Simulation summary

Q: What does DFT (r2SCAN) give for AgMn<sub>2</sub>AsTe<sub>4</sub> (I-42m) (remark: not the ground state)?
A: The atomic volume is 32.6 Å^3/atom.

Q: What does DFT (r2SCAN) give for ordered Mg<sub>0.2</sub>Zn<sub>0.8</sub>Rh (P4/mmm)?
A: The atomic volume is 13.6 Å^3/atom.

Task: estimate the PET-OMat-S (machine-learned potential) result for WRuNi<sub>2</sub> (I-4m2).
Answer: atomic volume 12.9 Å^3/atom

Q: What does DFT-PBEsol give for ordered Cs<sub>0.5</sub>Rb<sub>0.5</sub>LiCdTe<sub>2</sub> (C222)?
A: The atomic volume is 31.9 Å^3/atom.

Q: What does vdW-DF-C09 give for HfTiMoNi (P4mm)?
A: The atomic volume is 15.5 Å^3/atom.

Task: estimate the PET-OMat-S+D3(BJ) (machine-learned potential) result for AuPS2 (Pm).
Answer: atomic volume 21.3 Å^3/atom

Task: estimate the r²SCAN+D3(BJ) result for Pt<sub>2</sub>Pd<sub>7</sub> (P-31m).
Answer: atomic volume 14.7 Å^3/atom

Task: estimate the HSE06+D3(BJ) result for GaTe (R-3m).
Answer: atomic volume 28.9 Å^3/atom
When GaTe (C2/m) is measured, the volume is 29.94 Å³/atom (diffraction).

Q: What does DFT (r2SCAN) give for VNiGa<sub>2</sub> (P4/mmm)?
A: The atomic volume is 12.8 Å^3/atom.

Task: estimate the DFT-PBEsol result for GaNaTe₂ (I4̄2d, No. 122).
Answer: atomic volume 33.0 Å^3/atom

Task: estimate the PET-OMat-S (machine-learned potential) result for ordered Cd<sub>0.6</sub>Zn<sub>0.4</sub>S (Imm2).
Answer: atomic volume 23.6 Å^3/atom

Q: What does DFT-PBEsol give for B5As3Sb2 (C2)?
A: The atomic volume is 15.1 Å^3/atom.

Q: What does mBEEF give for Ta<sub>4</sub>Ni<sub>3</sub>PtSi<sub>4</sub> (P-43m)?
A: The atomic volume is 15.2 Å^3/atom.

Task: estimate the hybrid DFT (HSE06) result for Sr2HfS4 (Pbam).
Answer: atomic volume 25.0 Å^3/atom

Task: estimate the r²SCAN+D3(BJ) result for Mo3VTeSSe6 (Pm).
Answer: atomic volume 20.7 Å^3/atom

Q: What does DFT-PBEsol give for Cs<sub>3</sub>K<sub>2</sub>AuAs<sub>2</sub> (R-3m)?
A: The atomic volume is 35.1 Å^3/atom.

Q: What does DFT-PBEsol give for ordered BaLaSb<sub>0.5</sub>As<sub>0.5</sub> (Cmcm) (remark: doubtful: it relaxed to a cell whose proportions differ from the given one's by over 8%)?
A: The atomic volume is 34.3 Å^3/atom.

Task: estimate the PET-MAD-S 1.6+D3(BJ) (machine-learned potential) result for NaAg<sub>4</sub>Cl<sub>5</sub> (I4/mmm).
Answer: atomic volume 21.1 Å^3/atom

Task: estimate the MACE-MPA-0 (machine-learned potential) result for FePd5Cu6 (Immm).
Answer: atomic volume 13.6 Å^3/atom

Q: What does DFT-PBEsol give for Ti6W3Co2Ni (Cmmm)?
A: The atomic volume is 14.2 Å^3/atom.

Task: estimate the EAM (force field) result for TaAu<sub>2</sub>Cu (P4/mmm) (remark: doubtful: it relaxed to a cell whose proportions differ from the given one's by over 8%).
Answer: atomic volume 16.4 Å^3/atom

Task: estimate the DFT-PBEsol result for InSb<sub>2</sub>Se (P-1).
Answer: atomic volume 30.7 Å^3/atom

Q: What does DFT-PBEsol give for Cs<sub>2</sub>AuMnBr<sub>6</sub> (I4/mmm)?
A: The atomic volume is 31.7 Å^3/atom.

Q: What does PET-OMat-S (machine-learned potential) give for ordered Cd<sub>0.5</sub>Hg<sub>0.5</sub>S (P-4m2)?
A: The atomic volume is 26.6 Å^3/atom.

Task: estimate the DFT (r2SCAN) result for CaZnGe (P-62m).
Answer: atomic volume 20.3 Å^3/atom

Task: estimate the DFT-PBEsol result for ordered GaP<sub>0.6</sub>As<sub>0.4</sub> (C2).
Answer: atomic volume 21.1 Å^3/atom

Q: What does MACE-MPA-0 (machine-learned potential) give for Mg<sub>2</sub>ZnO<sub>3</sub> (Cmmm)?
A: The atomic volume is 9.8 Å^3/atom.

Task: estimate the r²SCAN+D3(BJ) result for Pt<sub>5</sub>PdTe<sub>4</sub>S<sub>8</sub> (P1).
Answer: atomic volume 21.2 Å^3/atom

Task: estimate the DFT (r2SCAN) result for Pd2CuAl (Pmmm).
Answer: atomic volume 13.6 Å^3/atom

Q: What does HSE06+D3(BJ) give for TaSe2 (R-3m)?
A: The atomic volume is 20.7 Å^3/atom.
As measured, TaSe2 (P63/mmc) has a volume of 21.75 Å³/atom (diffraction).

Q: What does DFT-PBEsol give for Ba2AgSi (R3m)?
A: The atomic volume is 38.9 Å^3/atom.

Task: estimate the EAM (force field) result for CoPt<sub>2</sub>Ni<sub>9</sub> (P-3m1).
Answer: atomic volume 11.2 Å^3/atom